First-principles data

DFT-PBE gives orthorhombic Ti<sub>3</sub>Sn a net moment of 0.00 μB/atom.
DFT-r2SCAN gives CaFe<sub>6</sub>Ga<sub>6</sub> [Immm, orthorhombic] a density of 7.03 g/cm³, a cohesive energy of 3.82 eV/atom and a states at Fermi level of 0.537 per eV per atom.
DFT-r2SCAN gives V<sub>2</sub>Mn [I4/mmm, tetragonal] a volume of 12.3 Å³/atom.
DFT-HSE06 gives B1 CsF a theoretical band gap of 7.26 eV. In the lab, it shows a band gap of 9.8 eV (rock salt, mostly low-temperature values).
r2SCAN+rVV10 predicts that Ag<sub>2</sub>SnCl<sub>6</sub> [P-31c, trigonal] has an energy of formation of -0.98 eV/atom.
DFT-r2SCAN gives D019 VCo<sub>3</sub> an energy of formation of -0.04 eV/atom.
r2SCAN+D4 predicts that Cl2O [I41/amd] has a density of 2.22 g/cm³.
DFT-HSE06 predicts that LuHO [P4/nmm, tetragonal] has a theoretical band gap of 2.72 eV.
DFT-r2SCAN predicts that LaAuAs<sub>2</sub> [P2<sub>1</sub>/m, monoclinic] has a volume of 24.2 Å³/atom.
HSEsol gives SrGa<sub>2</sub>Se<sub>4</sub> [Cccm, orthorhombic] a volume of 26.2 Å³/atom.
DFT-r2SCAN predicts that Si2CO6 [R-3m] has a density of 2.62 g/cm³, an energy above competing phases of 79 meV/atom and a cohesive energy of 6.17 eV/atom.
DFT-r2SCAN gives ScNbS<sub>2</sub> [R-3m, rhombohedral] (non-spin-polarized) a volume of 16.8 Å³/atom.
r2SCAN+U predicts that CuCo<sub>3</sub>O<sub>4</sub> [Cmce, orthorhombic] has a magnetisation of 0.00 T and a lead of parallel spins over the best other order of -55 meV per magnetic atom.
r2SCAN+rVV10 gives Ag<sub>3</sub>VO<sub>4</sub> [C2/c, monoclinic] an energy of formation of -1.27 eV/atom.
DFT-r2SCAN gives Na<sub>2</sub>UTcO<sub>6</sub> [P2<sub>1</sub>/c, monoclinic] a largest atomic moment of 1.60 μB, a magnetisation of 0.00 T and a lead of parallel spins over the best other order of -31 meV per magnetic atom.
r2SCAN with independent particles and HSE06's gap, where absorption reaches 1 per μm gives BaHfN<sub>2</sub> [P4/nmm, tetragonal] (gap: HSE06, wavelength: 450, thickness: 500) (remark: by direct transitions alone, 0.04 eV above the indirect gap) a photon energy at which absorption reaches 1 per μm of 2.33 eV.
r2SCAN+rVV10 predicts that MgRh2As [Fm-3m] has a density of 8.92 g/cm³, a cohesive energy of 4.56 eV/atom and a states at Fermi level of 0.383 per eV per atom.
DFT-r2SCAN gives Cs<sub>3</sub>Cu<sub>6</sub>O<sub>8</sub> [P2/m, monoclinic] a largest atomic moment of 0.58 μB, a magnetisation of 0.00 T and a lead of parallel spins over the best other order of -3 meV per magnetic atom.
r2SCAN+rVV10 gives CoCN<sub>2</sub> [P6<sub>3</sub>/mmc, hexagonal] a volume of 10.0 Å³/atom. When it is measured, the volume is 10.49 Å³/atom (293 K, diffraction).
DFT-r2SCAN predicts that MnGe [P6<sub>3</sub>/mmc, hexagonal] has an energy of formation of -0.12 eV/atom.
DFT-r2SCAN gives LiMn<sub>2</sub>Se<sub>2</sub>S [Cmc2<sub>1</sub>, orthorhombic] a lead of parallel spins over the best other order of 9 meV per magnetic atom.
r2SCAN+rVV10 predicts that BaB<sub>2</sub>O<sub>4</sub> [P2<sub>1</sub>/c, monoclinic] has a net moment of 0.00 μB/atom.
rev-vdW-DF2 gives As<sub>2</sub>SeS [P1, triclinic] an energy of formation of -0.07 eV/atom.
DFT-r2SCAN predicts that Ti<sub>2</sub>Al<sub>5</sub>Si [P4/mmm, tetragonal] has an energy of formation of -0.42 eV/atom.